Computed values

Compound; Space group; lab value; Theory; Average volume per atom [Å3/atom]
Ca2Cd2N; R-3m; -; r²SCAN; 22.7
Lu4Nb3VO16; C2; -; r²SCAN+rVV10; 11.7
Li2Ag5In; I4/mmm; -; r²SCAN; 17.1
Sr2Be2AsP3; Imm2; -; r²SCAN; 19.5
ordered Sn0.5Ge0.5F2; P2_1; -; optB86b-vdW; 16.8
SbTeI; C2/m; volume = 34.63 Å³/atom (diffraction); r²SCAN+rVV10; 35.7
Tl2Cu2ZrS4; C2/m; -; r²SCAN; 21.2
HoPd5Ge3; Amm2; -; r²SCAN; 16.4
KSbF6; R-3; -; r²SCAN+rVV10; 14.2
Zr3CdC; Pm-3m; -; GGA-PBEsol; 18.5
ZrTaO3(BO3); R3; -; r²SCAN+rVV10; 11.2
LiMgPdSn; F-43m; volume = 16.54 Å³/atom (diffraction); GGA-PBEsol; 16.6
NaSrBiF6; P3; -; DFT-LDA; 12.9
CdI2-type PtSe2; -; volume = 20.18 Å³/atom (diffraction); HSE06+D3; 19.1
LiBeF3; C2/c; -; r²SCAN+rVV10; 8.8
Zr3In; I4/mmm; Zr3In (Pm-3m): volume = 22.18 Å³/atom (diffraction); r²SCAN; 22.5